CdTe, +1.5% biaxial strain in the (001) plane by PET-OMat-S (machine-learned potential) → average volume per atom 37 Å³ per atom [lab value: unstrained CdTe (F-43m): volume = 34.01 Å³/atom (diffraction)]
RuNiSi4 [P4/mmm] by PBE (remark: without LO-TO splitting) → ω$_{max}$(Γ) 379 cm^-1
hcp Cd, +1.5% biaxial strain in the (10-10) plane, other dimensions held by PBEsol → mean NN distance 2.977 Å, distance from cadmium to the closest atom in its first coordination shell 2.977 Å, longest Cd–neighbour distance in the first coordination sphere 3.280 Å
fluorite-type BaCl$_2$, at 6 GPa by LDA → CBM effective mass 0.77 m_e
B2 CoGa [Pm$\bar{3}$m], on the lattice of CoAl by PBEsol → average DOS within approximately ±0.2 eV of the Fermi level 0.573 states/eV per atom, average band velocity magnitude at E$_F$ 2.823 10⁵ m/s, maximum site-projected spin moment 0.000 μ_B
tetragonal Ti2MoCN2 [I4mm, no. 107] by PBEsol (remark: without LO-TO splitting) → ω$_{max}$(Γ) 697 cm^-1
TaW3 [Pm-3m] by MACE-MPA-0 (machine-learned potential) (remark: without LO-TO splitting) → ω$_{max}$(Γ) 151 cm^-1
NbZr$_2$TiN$_4$ [P4/mmm] by r2SCAN → formation energy per atom -1.7 eV atom⁻¹